First-principles data

Q: What does r2SCAN+rVV10 give for Ca6Rh (P-3m1, no. 164)?
A: The volume per atom is 37.5 Å3/atom.

Q: What does optB86b-vdW give for Cd(NH2)I (Pmm2, no. 25)?
A: The volume per atom is 18.4 Å3/atom.

Task: estimate the PBE result for MnSe (Cmcm, no. 63).
Answer: volume per atom 23.3 Å3/atom
Experimentally, MnSe (P63mc) has a volume of 24.70 Å³/atom (diffraction).

Task: estimate the r2SCAN result for LaEuO2Se (I4mm, no. 107).
Answer: volume per atom 20.0 Å3/atom

Q: What does r2SCAN+D4 give for (SCl2)(POCl3) (P21/m)?
A: The volume per atom is 26.1 Å3/atom.

Task: estimate the r2SCAN+rVV10 result for KNi2S2 (I4/mmm, no. 139).
Answer: volume per atom 17.6 Å3/atom
As measured, KNi2S2 (I4/mmm) has a volume of 18.44 Å³/atom (diffraction).

Task: estimate the r2SCAN+U result for CrRuF8 (P-1, no. 2).
Answer: volume per atom 12.5 Å3/atom

Task: estimate the r2SCAN result for TiReSi (P-62m, no. 189).
Answer: volume per atom 14.3 Å3/atom